Calculations on PdNiSi2 (Pmn21) with LDA yield an average volume per atom of 13.0 Å³ per atom.
Calculations on VCuSrF7 (C2, monoclinic) with PBE+U yield an average volume per atom of 13.3 Å³ per atom.
As measured, ZrO2 (P21/c) has a volume of 11.88 Å³/atom (diffraction). With PBE, we obtain for cotunnite-type ZrO2 (Pnma, orthorhombic) an average volume per atom of 10.3 Å³ per atom.
In the lab, MnS (F-43m) shows a volume of 21.95 Å³/atom (diffraction). Calculations on MnS (R-3m, rhombohedral) with PBE yield an average volume per atom of 16.9 Å³ per atom.
Measurements on LiCl (Fm-3m) find a volume of 17.00 Å³/atom (diffraction). Calculations on rock-salt LiCl (Fm-3m) with PBEsol yield an average volume per atom of 16.2 Å³ per atom.
As measured, PtS2 (P-3m1) has a volume of 18.26 Å³/atom (diffraction). With GFN1-xTB (tight binding), we obtain for PtS2 (P-3m1, trigonal) an average volume per atom of 16.2 Å³ per atom.
Calculations on WTaCN (R3m, rhombohedral) (-3% uniaxial strain along [0001]) with PBEsol yield an average volume per atom of 10.5 Å³ per atom.
Experiment gives CdSe (P63mc) a volume of 28.05 Å³/atom (diffraction). With r2SCAN, we obtain for wurtzite CdSe an average volume per atom of 28.9 Å³ per atom.
Calculations on SnNbPb2O6 (P4mm, tetragonal) with PBEsol yield an average volume per atom of 14.5 Å³ per atom.
Calculations on AlPd2Ti2P (R3m, rhombohedral) with LDA yield an average volume per atom of 16.2 Å³ per atom.
With GFN1-xTB (tight binding), we obtain for SnSi3 (P3m1, trigonal) (at 1.5 GPa) an average volume per atom of 23.7 Å³ per atom.
With PBEsol, we obtain for Cd4SeS3 (P-43m, cubic) an average volume per atom of 25.6 Å³ per atom.